When CaCd2Zn2Te5 (space group R3m) (+1.5% uniaxial strain along [0001], other dimensions held) is calculated with OFR2, the calculated smallest direct gap is 0.842 eV.
We ran DD-RSH-CAM+SOC on ordered Ba0.75Sr0.25C2 (space group C2) (shear strain of +3.6% between the [100] and [010] directions) and found that its calculated smallest direct gap is 4.882 eV.
We ran B3PW91 on Cs3RbNa2As2 (space group P3m1) (same cell size and shape as Cs3RbNa2P2) and found that its calculated smallest direct gap is 1.310 eV.
We ran HSE on ReAlSn (space group P4/nmm) and found that its calculated smallest direct gap is 1.260 eV.
When ZrTiS6 (space group Pm) is calculated with optB86b-vdW, the calculated smallest direct gap is 0.625 eV.
When ScNiAs (space group F-43m) (same cell size and shape as ScPdAs) is calculated with GGA-PBEsol, the calculated smallest direct gap is 0.687 eV.
When CdI2-type SiS2 (pressure: 4.5 GPa) is calculated with HSE06+D3(BJ), the calculated smallest direct gap is 2.887 eV.
We ran HLE17 on HgZn3STe3 (space group R3m) and found that its calculated smallest direct gap is 0.428 eV.
When BaPdO3 (space group P6_3/mmc) is calculated with LAK, the calculated smallest direct gap is 2.044 eV.
We ran B3LYP on InGa3AlAs5 (space group R3m) and found that its calculated smallest direct gap is 0.784 eV.
When SiSH2 (space group Cm) is calculated with rev-vdW-DF2, the calculated smallest direct gap is 2.437 eV.
When ordered Mg0.25Zn0.75O (space group P-43m) (pressure: 8 GPa) is calculated with PBEsol+D3(BJ), the calculated smallest direct gap is 1.368 eV. In the lab, Mg0.25Zn0.75O (alloy, P63mc) shows a band gap of 3.83 eV (film, optical absorption).
We ran r²SCAN on MgCrO4 (space group Cmcm) and found that its calculated smallest direct gap is 2.521 eV.
We ran r²SCANh on LaYO3 (space group Imma) and found that its calculated smallest direct gap is 5.165 eV.
We ran DD-RSH-CAM on Sr4Sb2O (space group I4mm) (-1.2% isotropic strain within the (001) plane) and found that its calculated smallest direct gap is 1.903 eV.
When KNaNb2O6 (space group Pm) is calculated with HSE, the calculated smallest direct gap is 3.733 eV.